Computed values

| Compound | Symmetry | System | expt. | Method | Remark | Result |
|---|---|---|---|---|---|---|
| Rb2Al2BiAsH2 | Pm | under uniaxial strain of -0.8% in the [010] direction | - | N12-SX | - | computed band-gap energy 2.02 eV |
| C8H6BrN | P-1 | - | - | r2SCANh | - | computed lowest direct bandgap 4.479 eV |
| NaLi3O4 | P1 | Cm order | - | DD-r2SCANH | doubtful: the cells may differ in a second way, such as a distortion that only some of them made, so their differences needn't come from the stated change | computed band-gap energy 6.50 eV |
| Sr2BiSbO6 | R-3 | - | - | r2SCAN meta-GGA | - | electron effective mass 0.47 m_e |
| HfNbPtS6 | P3m1 | +2% axial strain along [11-20] at fixed cross-section | - | DFT-LDA | - | DOS near EF (about ±0.2 eV) 0.291 states/eV per atom |
| HTT La2NiO4 | - | applied [100]–[001] shear of +5.4% | unstrained La2NiO4 (K2NiF4 type, I4/mmm): band gap 4.0 eV | r2SCAN meta-GGA | not the ground state | computed band-gap energy 0.00 eV |
| C4H10N2O4 | P2_12_12_1 | at 4 GPa | C4H10N2O4 (P212121) at ambient pressure: optical gap 5.1 eV (single crystal, UV-vis absorbance and diffuse reflectance edge) | r2SCAN+rVV10 | - | computed band-gap energy 5.24 eV |
| Cr3Au | Cmmm | - | - | HSE06 hybrid DFT | not the ground state; doubtful | DOS near EF (about ±0.2 eV) 0.559 states/eV per atom; Fermi-surface average of vF 4.786 10⁵ m/s |
| GaAl3P4 | Pmm2 | ε_biax = -1.5% in the (100) plane | - | GAM | - | computed lowest direct bandgap 1.983 eV |
| CoNi3Si4 | Pmc2_1 | ε_biax = -1.5% in the (001) plane | - | DFT (PBEsol) | - | mean atomic volume 11.5 Å³ per atom |
| AlB2N3 | P6_3mc | - | - | r2SCAN meta-GGA | - | density 3.385 g/cm³; avg. NN distance rNN 1.598 angstrom; a 2.749 angstrom; lattice parameter c 13.59 angstrom; mean first-shell distance at the N site 1.641 angstrom |
| Pb3SnSe3Te | Amm2 | - | - | r2SCAN meta-GGA | - | a 4.404 angstrom; b-axis lattice constant 12.48 angstrom; lattice parameter c 8.810 angstrom; density 7.580 g/cm³; avg. NN distance rNN 3.067 angstrom; minimum first-shell distance around Sn 3.012 angstrom |
| MgCdBeZnS4 | I-4 | - | - | PET-OMAD-S (machine-learned potential) | - | K0 70 GPa |
| RuAgP | F-43m | - | - | DFT (PBEsol) | - | E_form 0.05 eV/atom |
| ilmenite LiNbO3 | - | under uniaxial strain of +2.25% in the [1-100] direction | - | DFT (PBEsol) | doubtful | electron effective mass 2.34 m_e |
| BaAlGeH | P3m1 | +1.5% axial strain along [0001] at fixed cross-section | - | DFT (PBEsol) | - | directional harmonic mean hole mass ⟨1/mh*⟩⁻¹ 0.575 m_e; E_strained − E_unstrained 0.757 meV per atom; uniaxial normal stress (compression negative) 0.917 GPa |
| YZnAl | P63/mmc | - | - | MS2 | doubtful: the average over energy may be far from the value at the Fermi level itself, and can even change the other way | DOS near EF (about ±0.2 eV) 0.560 states/eV per atom |
| KCd2InS4 | I-42m | - | - | DFT (PBEsol) | - | elastic Debye temperature θD 159.7 K |
| K2CaZrSe4 | P2/m | - | - | r2SCAN meta-GGA | - | mean atomic volume 28.1 Å³ per atom |
| YFeB | P4/nmm | - | - | DFT (PBEsol) | - | K0 70 GPa |
| 21H-SiC | - | ε_biax = +3% in the (0001) plane | unstrained SiC (α, P63mc): static permittivity 9.7 (298 K) | DFT (PBEsol) | - | low-frequency dielectric constant 10.9 |
| MgHf2B6 | P6/mmm | in the unit cell of MgTi2B6 | - | PET-OMat-S (machine-learned potential) | - | elastic stiffness coefficient c44 275.0 GPa; Poisson's ratio (Hill) 0.167; polycrystalline P-wave velocity 8.594 km s⁻¹; isotropic aggregate VS 5.435 km s⁻¹; elastic Debye temperature θD 860.8 K |
| VNbTaO6 | P42nm | spins ferromagnetic | - | rSCAN | - | total magnetic moment per atom 0.33 Bohr magnetons per atom |
| BaGe7P12 | R-3 | +2% biaxial strain in the (0001) plane | - | RS-DDH | - | computed lowest direct bandgap 1.552 eV |
| TaGaF3 | Pm-3m | in the unit cell of VGaF3 | - | r2SCAN meta-GGA | doubtful: a missing or small moment may come from starting with too little spin, or none | DOS near EF (about ±0.4 eV) 0.972 states/eV per atom |
| IrNi3Ag6Al2 | P3m1 | - | - | HSE06 hybrid DFT | - | DOS near EF (about ±0.4 eV) 0.344 states/eV per atom |
| Ba2UP2O10 | C2/m | +0.75% biaxial strain in the (100) plane | unstrained Ba2UP2O10 (C2/m): volume 15.35 Å³/atom (293 K, diffraction) | r2SCAN meta-GGA | - | mean atomic volume 15.8 Å³ per atom |
| MoPtAl | Cmmm | - | - | HISS+SOC | doubtful: it relaxed to a cell whose proportions differ from the given one's by over 8% | DOS near EF (about ±0.2 eV) 0.212 states/eV per atom |
| Li2CdGeSe3Te | Cm | - | - | r2SCAN meta-GGA | - | E_form -0.82 eV/atom |
| BaAs2Nb2O9 | I4/mmm | - | - | HSE06+D3(BJ) | - | computed band-gap energy 2.27 eV |
| VZrCN | R3m | under uniaxial strain of +0.5% in the [0001] direction | - | r2SCAN meta-GGA | - | a 3.115 angstrom; lattice parameter c 15.24 angstrom; density 6.538 g/cm³; avg. NN distance rNN 2.163 angstrom; minimum first-shell distance around V 2.106 angstrom; longest V bond length in the first coordination shell 2.177 angstrom |
| SrGeS2 | P4/mmm | - | - | PET-OMat-S (machine-learned potential) | - | E_form -1.10 eV/atom |